Computed values

orthorhombic Y$_3$Co$_2$Ge$_3$ (space group Cmcm) | r2SCAN meta-GGA | number of electrons in occupied 4p states per Ge atom: 3.1 | occupied Ge 4p band centre relative to E$_F$: -2.78 eV
orthorhombic Sr$_2$PdPtAl$_4$ (space group Amm2) | r2SCAN meta-GGA | computed bandgap energy: 0.00 eV
t-CPPD (Ca$_2$P$_2$O$_7$·2H$_2$O) | HSE06 hybrid DFT | computed bandgap energy: 7.05 eV
tetragonal Y$_5$SbAs$_4$ (space group I4/m) | r²SCAN+rVV10 | Fermi-level density of states: 0.088 per eV per atom
monoclinic Na$_3$HgAs (space group P2$_1$/m) | r²SCAN+rVV10 | mean atomic volume: 26.3 A^3/atom
monoclinic TaNbSb$_4$ (space group Cm) | r2SCAN meta-GGA | closest Sb–Sb contact distance: 2.80 Å | nearest-neighbour Ta–Sb distance: 2.85 Å | nearest-neighbour Nb–Sb distance: 2.86 Å
orthorhombic Mn$_3$GeC (space group Cmcm) | r2SCAN meta-GGA | manganese 3d density of states at the Fermi energy per eV per manganese atom: 0.48 | germanium 4s density of states at the Fermi energy per eV per germanium atom: 0.034 | germanium 4p density of states at the Fermi energy per eV per germanium atom: 0.17 | carbon 2p density of states at the Fermi energy per eV per carbon atom: 0.10
tetragonal CaAgZnGe$_2$ (space group I$\bar{4}$m2) | r2SCAN meta-GGA | imaginary part of the dielectric constant due to interband transitions at 3 eV: 16 | imaginary part of the dielectric constant due to interband transitions at 5 eV: 7.1
monoclinic Tl$_4$NpF$_{10}$ (space group C2/m) | HSE06 hybrid DFT | computed minimum direct energy gap: 0.78 eV
monoclinic K$_3$Ca$_2$RuO$_6$ (space group C2/m) | r2SCAN meta-GGA | electron effective mass m$_e$* along the a direction: 3.9 mₑ
monoclinic PtV$_3$O$_9$ (space group C2/c) | r2SCAN meta-GGA | size of the spin moment per platinum atom with spin-orbit interaction included: 0.20 μB | size of the spin moment per vanadium atom with spin-orbit interaction included: 0.18 μB | net spin magnetic moment including spin–orbit interaction: 0.96 μB per formula unit
tetragonal Y$_2$Pt$_9$Sb (space group P4/mmm) | r2SCAN meta-GGA | ⟨ε$_2$^inter⟩ (800–2500 nm): 32
monoclinic C$_{14}$H$_{15}$NO$_3$ (space group P2$_1$) | r²SCAN+rVV10 | nearest-neighbour C–H distance: 1.08 Å | nearest-neighbour C–O distance: 1.22 Å | closest C–C contact distance: 1.35 Å | nearest-neighbour C–N distance: 1.40 Å
orthorhombic Sc$_6$RuPt$_5$ (space group Cmmm) | r2SCAN meta-GGA | Fermi-level density of states: 0.54 per eV per atom
USbTe (space group P4/nmm) | r²SCAN+rVV10 | saturation magnetization: 0.37 T | electron spin polarisation at ε$_F$: 76 % [expt.: saturation moment per atom 0.64 μB (5 K, spontaneous moment from easy-axis magnetisation)]
MnRuRhSn (space group F-43m) | r2SCAN meta-GGA | computed band gap in the presence of spin-orbit coupling: 0.00 eV
orthorhombic YMoN$_3$ (space group Cmcm) | r2SCAN meta-GGA | mean Bader atomic volume of yttrium: 12.6 Å^3 | mean Bader atomic volume of molybdenum: 11.6 Å^3 | mean Bader atomic volume of nitrogen: 14.5 Å^3
trigonal Ni$_3$P$_2$S$_8$ (space group P$\bar{3}$m1) | r²SCAN+rVV10 | ratio of bulk to shear moduli (K/G): 1.83 | speed of sound (longitudinal): 3.63 km/s | transverse sound velocity: 2.04 km/s | average sound velocity: 2.27 km/s | θ$_{Debye}$: 246 K | κ$_{min}$: 0.57 W m⁻¹ K⁻¹
monoclinic Tl$_2$ReI$_2$Br$_4$ (space group C2/m) | r²SCAN+rVV10 | maximum spin moment within an atomic sphere: 1.91 μB
tetragonal TmVO$_4$ (space group I4$_1$/amd) | r2SCAN meta-GGA | ratio of bulk to shear moduli (K/G): 2.60 | speed of sound (longitudinal): 6.13 km/s | transverse sound velocity: 3.09 km/s | average sound velocity: 3.47 km/s | θ$_{Debye}$: 442 K | κ$_{min}$: 1.3 W m⁻¹ K⁻¹
monoclinic Ag$_4$Au$_3$In (space group C2/m) | r2SCAN meta-GGA | bare plasma frequency ω$_{pl}$: 7.52 eV | Fermi velocity v$_F$ (rms): 12.0 ×10⁵ m/s | ρ$_0$ × λ: 10.8 ×10⁻¹⁶ Ω m² | minimum plasma energy ħω_p: 7.03 eV | ħω_p (max): 7.79 eV | resistivity–mean free path product along the best axis: 9.74 ×10⁻¹⁶ Ω m²
triclinic C$_{16}$H$_{13}$N$_3$S (space group P$\bar{1}$) | r²SCAN+rVV10 | formation energy per atom: 0.03 eV atom⁻¹
HfTaAlC (space group P-6m2) | r2SCAN meta-GGA | mean Bader atomic volume of hafnium: 13.8 Å^3 | mean Bader atomic volume of tantalum: 15.3 Å^3 | mean Bader atomic volume of aluminum: 19.9 Å^3 | mean Bader atomic volume of carbon: 12.0 Å^3
KTlTeSe4 (space group Cm) | r²SCAN+rVV10 | energy separation between the two highest valence bands: 0.52 eV